Calculated properties

formula, space group, case, lab value, method, result
Mg2HgS3, Cmc21, (110) surface, -, DFT-r2SCAN, ionization energy 6.6 eV
orthorhombic F₂Sn, -, -, volume 18.11 Å³/atom (diffraction), r2SCAN+rVV10, volume 17 Å³ per atom